Calculations on ErTi2Ga4 (space group I4/mmm) with r2SCAN yield a highest spin moment of any atom of 2.865 μ_B.
Calculations on HfV4C5 (space group R-3m) with PBEsol yield a ΔE_f of -0.57 eV per atom.
Calculations on Fe2ZnSi (space group P4/mmm) with TPSS yield a DOS within ~0.2 eV of E_F of 0.852 states/eV per atom, an average Fermi velocity of 2.867 10⁵ m/s, a spin polarization around the Fermi energy of -70.32 % and a highest spin moment of any atom of 0.773 μ_B.
With N12, we obtain for CoCu3In4 (space group P4/mmm) (remark: doubtful: it includes the strain energy of another functional's geometry) a ΔE_f of 0.05 eV per atom.
Calculations on Al4BSb5 (space group I-4m2) with r2SCAN yield a calculated band gap E_g of 0.43 eV.
Calculations on Ba2Os2O7 (space group Fd-3m) with PET-OMat-S (machine-learned potential) yield a lowest zone-center optical phonon frequency (negative if imaginary) of -40.52 cm-1.
With PET-OMat-S (machine-learned potential), we obtain for Si3Bi4 (space group P-43m) a bulk modulus of 36 GPa.
Calculations on RuCo3Ni3 (space group R3m) (+1.5% biaxial strain in the (0001) plane) with PBEsol yield a mean atomic volume of 11.2 A^3/atom.
With PBEsol, we obtain for Sn2Ge3Se5 (space group Immm) (+1.5% biaxial strain in the (001) plane) a mean atomic volume of 23.8 A^3/atom.
Calculations on Zr6CuZn (space group Pm-3) with r2SCAN yield a ρ of 6.898 g/cm3, an average nearest-neighbour interatomic distance of 2.796 Å, a length of lattice vector a of 5.460 Å and a Cu-site bond length averaged over the 12 nearest neighbours of 3.048 Å.
Calculations on bismuth tantalate (space group Cmc2_1) with BEEF-vdW (remark: doubtful: it includes the strain energy of another functional's geometry) yield a ΔE_f of -2.27 eV per atom.
With PBEsol, we obtain for Sc4Ru3Pd (space group I4_1/amd) a DOS within ~0.4 eV of E_F of 0.587 states/eV per atom.
With PET-OMAD-S (machine-learned potential), we obtain for Pt4CoCuAl6 (space group I4/mmm) (+0.5% biaxial strain in the (001) plane) a mean atomic volume of 13.6 A^3/atom.
Calculations on TlUF6 (space group R-3) with PBEsol+SOC yield a highest spin moment of any atom of 0.835 μ_B and a maximum absolute local orbital moment of 0.943 μ_B.
Calculations on 1T-molybdenum diselenide with r²SCAN-L (remark: doubtful: it includes the strain energy of another functional's geometry) yield a ΔE_f of -0.47 eV per atom. When MoSe2 (P63/mmc) is measured, the formation enthalpy is -234.2 kJ/mol (powder, 298.15 K, fluorine-combustion calorimetry).
Calculations on Ca3Ga2O6 (space group I4/mmm) ([100] axis strained uniaxially by -1%) with LDA yield a calculated band gap E_g of 1.56 eV.